First-principles data

| Compound | Symmetry | System | Method | Remark | Result | measured |
|---|---|---|---|---|---|---|
| TiGeO₄ | Cmmm, No. 65 | - | a search for hops corrected in HSE06 (with a learned potential, which alone relaxed some or all structures) | here with no correction for the supercell's size | HSE06-calculated migration energy E_m of Cu_i along the easiest route 0.201 eV | - |
| AsPO₄ | Pnma, No. 62 | - | r2SCAN+D4 | - | volume 12.5 Å³ per atom | volume 12.71 Å³/atom (diffraction) |
| Mg₃Nb₂O₈ | C2/c, No. 15 | - | the study of doping limits (r2SCAN, against HSE06's band edges) | - | n-type pinning energy below the CBM 0.66 eV | - |
| Lu2MgSe4 | Pnma | - | HSE06 | - | calculated VBM–CBM gap 2.38 eV | - |
| Zr₃NbO | Pm3̄m, No. 221 | - | r2SCAN | - | modulus of elasticity in shear 63 GPa; Young modulus 166 GPa | - |
| stannite CuZn₂InSe₄ | - | - | HSE06 | - | volume 24.0 Å³ per atom | - |
| Ru₂Rh | Cmcm, No. 63 | - | r2SCAN, at 300 K with vibrations | - | mean atomic volume at T = 300 K (r²SCAN, lattice vibrations included) 13.65 Å³ per atom | - |
| ZrSn₃ | Pm3̄m, No. 221 | - | r2SCAN+rVV10 | - | ρ_calc 7.87 g cm⁻³; energy above the convex hull of competing phases 310 meV/atom; E_coh 4.15 eV/atom; total density of states (TDOS) at E_F 0.63 per eV per atom | - |
| BaPt₂In₅ | Immm, No. 71 | - | r2SCAN | - | modulus of elasticity in shear 34 GPa; Young modulus 87 GPa | - |
| K2SrNb6Cl18 | R-3 | - | HSE06 | - | volume 25.2 Å³ per atom | volume 24.00 Å³/atom (273 K, diffraction) |
| Cr3C | Pnma | - | PBEsol | - | B_0 317 GPa | - |
| NaV₃O₈ (sodium trivanadate) | P2₁/m, No. 11 | - | HSE06 | - | net spin moment 0.00 μ_B/atom | - |
| Mn₂Fe₃Ga₃ | Pmmm, No. 47 | - | r2SCAN | - | B_0 114 GPa | - |
| Ta2Al3 | C2/m | (100) surface | r2SCAN | - | surface energy per unit area 2.03 J m⁻² | - |
| TiFeB₃ (131) | Cmcm, No. 63 | - | PET-MAD, on structures that it relaxed and DFT didn't | on (131), with the saddle 0.54 eV below the gas | E_a(H₂O(g) dissociative adsorption, MLIP//MLIP) 0.00 eV | - |
| Sb₄Te₂SeS₃ | Pmc2₁, No. 26 | - | r2SCAN+rVV10 | - | ρ_calc 5.53 g cm⁻³; energy above the convex hull of competing phases 41 meV/atom; E_coh 3.03 eV/atom | - |
| Ho₃CuSi₂ | Pnma, No. 62 | - | r2SCAN | - | volume 21.8 Å³ per atom | - |
| LuAg16B15Se32 | I-4 | (102) surface | r2SCAN | - | surface energy per unit area 0.24 J m⁻² | - |
| Hf₂Pd₂In (100) | P4/mbm, No. 127 | - | r2SCAN | - | work function φ 4.39 eV | - |
| Ca₄CoO₆ | R3̄c, No. 167 | - | r2SCAN+U | - | B_0 124 GPa | - |
| Bi7ScSb8O32 | C2 | - | r2SCAN | - | ΔE_f -1.61 eV/atom | - |
| Rb₂NaSbSe₄ | I4̄2m, No. 121 | - | r2SCAN+rVV10 | - | B_0 19 GPa | - |
| Sr2MoO4 | Cmce | - | HSE06 | - | K_HSE06 134 GPa; HSE06 shear modulus G 55 GPa; E (HSE06) 146 GPa | - |
| Ti₃ZnN | Cmcm, No. 63 | - | r2SCAN | - | modulus of elasticity in shear 106 GPa; Young modulus 260 GPa | - |